DFT results

The neutral O(i) defect in ordered Ge0.75Si0.25O2 (C2) (24-atom supercell, elemental reference states) was studied in optB86b-vdW (remark: doubtful: it includes the strain energy of another functional's geometry), where its energy of formation equals 1.64 eV. Within BLYP, the (110) surface of WRu2Al (Fm-3m) (8.6 Å film) is found to have an electron work function of 4.07 eV. Within WC, the (11-20) surface of ordered ScSe0.5S0.5 (R3m) (9.1 Å thick film) is found to have an electronic DOS in a window of about ±0.2 eV centered on the Fermi energy of 0.644 states/eV per atom. The (100) surface of cesium uranate (I4/mmm) (6.6 Å thick film) was studied in r2SCAN, where its E_vac − E_VBM equals 3.18 eV. The (110) surface of NbMnFeAl (F-43m) (6.2 Å thick film) was studied in HISS, where its magnetization M equals 1.23 μB/atom. Ti3Co2Pd2As4 (Pm) was studied in HSE06, where its electronic DOS in a window of about ±0.4 eV centered on the Fermi energy equals 0.280 states/eV per atom. Within PET-OMAD-S (machine-learned potential), the (11-20) surface of HfMoN2 (P-6m2) (5.9 Å film) is found to have a surface energy σ of 2.27 J m-2. Within r2SCAN, Bi substituting for Zn in chalcopyrite ZnGeP2 (I-42d) (1 in 10) is found to have a theoretical largest spacing between adjacent energy levels near the Fermi level of 0.949 eV and a theoretical highest occupied to lowest unoccupied eigenvalue gap of 0.000 eV. In the lab, undoped ZnGeP2 (I-42d) shows a band gap of 2.0 eV (single crystal, absorption edge and electroreflectance). Within PBEsol+DMFT, Co2AlSi2 (P-3m1) is found to have a largest local d moment surviving at long times in the paramagnet of 0.000 μB and a maximum short-time (τ = 0) d-shell moment of 1.284 μB. The (001) surface of Fe2IrRh6 (C2/m) (19.3 Å film) was studied in PBEsol, where its surface energy σ equals 2.49 J m-2. The (001) surface of ordered Si0.5Ge0.5 (P4122) (9.7 Å thick hydrogen-passivated film) was studied in LDA, where its E_vac − E_VBM equals 4.81 eV. The neutral V(Te) defect in NiTeS2 (R-3m) (28-atom supercell, elemental reference states) was studied in r²SCAN+SOC, where its energy of formation equals -0.71 eV. Within HSE06, Hg substituting for Ag in Ag3AsO4 (P-43n) (1 in 12) is found to have an electronic DOS in a window of about ±0.4 eV centered on the Fermi energy of 0.062 states/eV per atom. Within GFN1-xTB (tight binding), the neutral V(Ge) defect (site 5 of 5) in SnGe11 (P31m) (36-atom supercell) is found to have a theoretical highest occupied to lowest unoccupied eigenvalue gap of 0.000 eV. Within HSE06, Se substituting for Sb in RaCdSbF (P4/nmm) (1 in 8) is found to have a theoretical largest spacing between adjacent energy levels near the Fermi level of 0.715 eV and a theoretical highest occupied to lowest unoccupied eigenvalue gap of 0.000 eV. Within HSE06, TiRhPtZn (I-4m2) is found to have a theoretical bandgap of 0.00 eV. MgV2O4 (I41/amd) was studied in rVV10 (remark: not the ground state), where its electronic DOS in a window of about ±0.4 eV centered on the Fermi energy equals 0.627 states/eV per atom, its degree of spin polarisation around E_F equals 75.88 % and its maximum spin magnetic moment on a single atom equals 1.716 μB. Experiment gives it an ordered moment of 0.7 μB (for V, neutron diffraction). Ca substituting for Mg (11-fold site) in Mg4Ag2Cu (R-3m) (1 in 16) was studied in LDA (remark: doubtful: it includes the strain energy of another functional's geometry), where its substitution energy equals 0.02 eV. Within HSE06+D3, a sheet of Mo2S3Te (C2/m) (1 layer) is found to have a cleavage energy E_cl of 0.34 J m-2. Within PET-MAD-S 1.6 (machine-learned potential), ordered Ti5Ta0.5Nb0.5Sb2 (I-42m) is found to have a bulk modulus of 121 GPa. Within r2SCAN, the neutral Pt(Ni) defect (site 1 of 3) in PtNi3O6 (R3) (40-atom supercell, elemental reference states) is found to have an energy of formation of 1.50 eV. Within r2SCAN, the O(N) defect (next to 3 Nb and 3 Ti) in Ti2Nb2CN3 (C2/m) (doped with 8.33% oxygen) is found to have a unit-cell edge length a of 10.20 angstrom, a b of 3.075 angstrom, a c lattice constant of 5.366 angstrom, a mean distance between the dopant and its 6 nearest neighbours of 2.289 angstrom and a relative variation of the volume per atom of 0.298 %. Within r2SCAN, the neutral Yb(Cd) defect in YbCu4Cd (F-43m) (24-atom supercell, elemental reference states) (remark: doubtful) is found to have an energy of formation of 0.26 eV. Within r2SCAN, the (001) surface of Au2Ag8In (C2/m) (12.5 Å thick film) is found to have an electron work function of 4.20 eV.